* La3In2Ge4 (C2/m, No. 12): PET-OMAD-S (machine-learned potential) B0 62 GPa
* ZrNb3N4 (Pm-3m), on the lattice of ZrSc3N4: r2SCAN meta-GGA electronic DOS in a window of about ±0.2 eV centered on the Fermi energy 0.501 states/eV per atom
* Pd2Ge (P6_3/mmc, No. 194): DFT (PBEsol) atomic volume 14.6 A^3/atom
* MgCdSi2As4 (I-4): MACE-MPA-0 (machine-learned potential) polycrystalline shear modulus in the Voigt-Reuss-Hill approximation 24.42 GPa, aggregate Young's modulus Y (VRH) 65.35 GPa, elastic stiffness constant C11 101.3 GPa, elastic stiffness constant C12 62.36 GPa, elastic stiffness constant C13 56.66 GPa, elastic stiffness constant C33 70.07 GPa
* TaRe2S4Se2 (P3m1, No. 156): r2SCAN+D3(BJ) theoretical density 7.703 g/cm3, mean nearest-neighbour (NN) spacing 2.453 Å, a 3.335 Å, c lattice constant 18.79 Å, Ta-site bond length averaged over the 6 nearest neighbours 2.566 Å
* ordered Mg0.375Hg0.125Zn0.5Se (P3m1, No. 156), -1% biaxial strain in the (0001) plane: BEEF-vdW atomic volume 25.8 A^3/atom
* CaPdO3 (P6_3/mmc, No. 194): r2SCAN meta-GGA ΔHf -1.45 eV atom⁻¹
* Fe7Cr6 (R-3m), +1% biaxial strain in the (0001) plane: DFT (PBEsol) (remark: doubtful) atomic volume 10.9 A^3/atom
* RuCo3 (P4/mmm, No. 123), on the lattice of MnCo3: vdW-DF2 net spin moment 1.31 μB/atom
* Cu2ZnSnS2Se2 (P1): PET-OMat-S (machine-learned potential) atomic volume 22.0 A^3/atom
* Cu4CdHgBr8 (Amm2): DFT-LDA conduction-band effective mass 0.17 m₀
* ZnCoCr3AlSe8 (R3m, No. 160): MACE-MPA-0 (machine-learned potential) (remark: not the ground state) B0 67 GPa
* K2CdSnI6 (R3, No. 146), -2% biaxial strain in the (0001) plane: GLLB-SC calculated Eg 1.95 eV
* V2InN (P6_3/mmc, No. 194): DFT (PBEsol) atomic volume 12.8 A^3/atom
* hcp Ru: PET-OMat-S (machine-learned potential) lowest Γ-point phonon frequency excluding acoustic modes (imaginary reported as negative) 188.6 1/cm
* Zr3TiSb2As2 (P-6m2), P3m1 order with 15% unlike pairs: MS0 (remark: doubtful: it includes the strain energy of another functional's geometry) ΔHf -0.99 eV atom⁻¹
* MnFePtCo (Imm2, No. 44): DFT (PBEsol) ΔHf -0.07 eV atom⁻¹
* Zr2Ru3IrSi2Ge (Amm2): HSE06 hybrid DFT ΔHf -0.89 eV atom⁻¹
* wurtz-stannite Cu2CdSiS4, +1.5% biaxial strain in the (010) plane: HSE06 hybrid DFT longest S–X distance (X = first-shell neighbor) 2.590 Å, out-of-plane strain ε⊥ for the (010) orientation -1.333 %
* In (Pm-3n, No. 223): SCAN electronic DOS in a window of about ±0.2 eV centered on the Fermi energy 0.505 states/eV per atom
* Cu4MnSi2S7 (C2, No. 5): HSE06 hybrid DFT largest atomic spin magnetic moment 4.463 Bohr magnetons
* Y2Ag6Al (C2/m, No. 12): r2SCAN meta-GGA ΔHf -0.24 eV atom⁻¹
* CsPF4 (C2, No. 5): DFT (PBEsol) atomic volume 20.8 A^3/atom
* RuCrSb2 (Pmc2_1, No. 26): DFT (PBEsol) electronic DOS in a window of about ±0.2 eV centered on the Fermi energy 0.524 states/eV per atom, spin polarization around the Fermi energy -21.59 %, largest atomic spin magnetic moment 2.667 Bohr magnetons
* V2Mn (P-3m1, No. 164): DFT (PBEsol) calculated Eg 0.00 eV
* Sr2N2S (C2/c, No. 15): BEEF-vdW electronic DOS in a window of about ±0.4 eV centered on the Fermi energy 0.609 states/eV per atom
* C16H4Cl4N4 (P-1), at 2 GPa: r2SCAN+D3(BJ) conduction-band effective mass 1.58 m₀
* cotunnite HfO2, +1% uniaxial strain along [010]: PET-MAD-S 1.6 (machine-learned potential) atomic volume 10.0 A^3/atom; vs experiment: unstrained HfO2 (P21/c): volume 11.53 Å³/atom (diffraction)
* Pb2YNbO6 (C2/m, No. 12), +1.6% biaxial strain in the (001) plane: r2SCAN meta-GGA strain-induced change in total energy 4.425 meV/atom, average in-plane stress (tensile positive) 3.152 GPa
* In4N2PAs (Pmm2): DFT (PBEsol) atomic volume 20.5 A^3/atom
* TiMo2S8 (P-3m1, No. 164): DFT-LDA calculated Eg 0.22 eV
* MgNiN (P4/mmm): r2SCAN meta-GGA (remark: without LO-TO splitting) highest Γ-point phonon frequency 874 1/cm